HSE06 gives rhombohedral Cu4TiTeSe3 [R3m] a calculated band gap of 1.9 eV.
r²SCAN+rVV10 predicts that the (321) facet of cubic Cs3TlI4 [Im-3m] has a surface energy of 0.2 J/m².
r2SCAN predicts that hexagonal Y2Sc4O9 [P63cm] has a formation energy of -3.8 eV per atom.
PBEsol gives trigonal ZnGaAl [P3m1] a density of 5.64 g/cm³ and a states at Fermi level of 0.36 per eV per atom.
r²SCAN+rVV10 predicts that hexagonal InS [P63mc] has a lowest optical vibration at Γ of 22 cm⁻¹ and a highest vibration at Γ, with the longitudinal shift of 316 cm⁻¹.
r2SCAN gives Ca2AsS [R-3m] a formation energy of -1.7 eV per atom.
r²SCAN+rVV10 predicts that tetragonal Cu2BeSnTe4 [I-4] has a lattice thermal conductivity in its best direction at 300 K by the Boltzmann equation in r2SCAN of 9.79 W/(m K).
r²SCAN+rVV10 gives rhombohedral PbSnTe2 [R-3m] a shear modulus of 30 GPa and a Young's modulus of 73 GPa.
r2SCAN predicts that trigonal NaSi2 [P-3m1] has a magnetic moment of 0.0 μB per atom.
r2SCAN predicts that rhombohedral CaLaO2 [R-3m] has a least plasma energy over polarisations of 2.37 eV, a ratio of the second-greatest to the greatest of the three principal plasma energies of 1, a share of sunlight that a flat surface absorbs of 51 %, a transmittance of daylight through a film 10 nm thick of 76 %, a plasmonic quality −ε1/ε2 at 633 nm of 0.41 and a reflectance at 633 nm of 56 %.
r2SCAN predicts that tetragonal BaBi2 [I4/mmm] has a ratio of the second-greatest to the greatest of the three principal plasma energies of 1, a share of sunlight that a flat surface absorbs of 33 %, a transmittance of daylight through a film 10 nm thick of 68 %, a plasmonic quality −ε1/ε2 at 633 nm of 2.17, a reflectance at 633 nm of 69 % and a contrast of the reflectance between polarisations at 633 nm of 62 points.
PBEsol gives cubic Na3LaTa4O12 [Im-3] a density of 7.71 g/cm³ and a states at Fermi level of 0.19 per eV per atom.
HSE06 gives MgSnP2 [P-4m2] (temperature: 300) a lattice thermal conductivity along c at 300 K by the Boltzmann equation in HSE06 of 22.25 W/(m K).
r2SCAN gives the (112) facet of tetragonal BaAg4Al4 [I422] a work function of 3.6 eV.
Boltzmann equation in PET-MAD, on a structure that the potential relaxed and DFT didn't predicts that orthorhombic CaGa2O4 [P212121] (temperature: 300) has a share of the lattice thermal conductivity that is tunnelling between modes at 300 K by the Boltzmann equation in a learned potential of 15.00 %, a share of the heat-carrying phonons' scattering that is by four-phonon collisions at 300 K by the Boltzmann equation in a learned potential of 3.0 %, a free path beyond which half of the heat is carried at 300 K by the Boltzmann equation in a learned potential of 27.1 nm, a lattice thermal conductivity along a at 300 K by the Boltzmann equation in a learned potential of 3.82 W/(m K), a lattice thermal conductivity along b at 300 K by the Boltzmann equation in a learned potential of 3.30 W/(m K) and a lattice thermal conductivity along c at 300 K by the Boltzmann equation in a learned potential of 4.99 W/(m K).
PBEsol predicts that rhombohedral AgNb3Ru3Te8 [R3] has a magnetic moment of 0.0 μB per atom.
r²SCAN+rVV10 gives Ca2MgTe3 [P2/m] a calculated band gap of 2.1 eV.
PBEsol gives cubic Li2CoZnH6 [Fm-3m] a density of 3.24 g/cm³, an energy above competing phases of 68 meV/atom and a states at Fermi level of 0.15 per eV per atom.
Boltzmann equation in PET-MAD, on a structure that the potential relaxed and DFT didn't predicts that orthorhombic MgTiSb2O8 [Cmmm] (temperature: 300, grain: 20) has a mean lattice thermal conductivity in grains of 20 nm at 300 K by the Boltzmann equation in a learned potential of 7.03 W/(m K).
r2SCAN gives the (010) facet of orthorhombic Na5C4S2 [Cmcm] a surface energy of 0.2 J/m².
r²SCAN, with independent particles predicts that hexagonal TiWP2 [P-6m2] has a film's extinction coefficient k at 365 nm of 2.43 and a film's refractive index n at 365 nm of 2.73.
r2SCAN gives the (131) facet of monoclinic Lu3GeS2 [C2/c] a work function of 3.1 eV.
r²SCAN+rVV10 gives rhombohedral SnGeTeSe [R3m] (temperature: 300) a lattice thermal conductivity along c at 300 K by the Boltzmann equation in r2SCAN of 1.28 W/(m K).
DD-r²SCANH with spin-orbit coupling gives rock-salt CaTe [Fm-3m] a calculated band gap of 2.5 eV. As measured, it has an optical gap of 4.1 eV.
r²SCAN+U gives orthorhombic Cr3BO6 [Pnma] (remark: the magnetic order is undecided) a magnetic moment of 0.0 μB per atom.
r²SCAN+rVV10 gives the (150) surface of LiIn3GaP3TeS [C2] a surface energy of 0.7 J/m².
r2SCAN predicts that Sc5O6 [C2/m] has a formation energy of -3.4 eV per atom.
r²SCAN+rVV10 predicts that orthorhombic BaPrCuS3 [Cmcm] (remark: 4f moments left out) has a magnetic moment of 0.0 μB per atom.
PBEsol gives hexagonal Hf2TiInB4 [P-6m2] a bulk modulus of 186 GPa.
r²SCAN, of the electrons alone, at long wavelengths gives Heusler Fe2VAl a refractive index of 5.765 and a birefringence of 0.000.
r²SCAN+rVV10 predicts that tetragonal PdBi2 has a shear modulus of 17 GPa and a Young's modulus of 46 GPa.
r²SCAN+U predicts that orthorhombic NiO(OH) [Pnma] has a density of 4.91 g/cm³, an energy above competing phases of 31 meV/atom and a states at Fermi level of 0.05 per eV per atom. When NiO(OH) (β) is measured, the density is 4.6 g/cm³.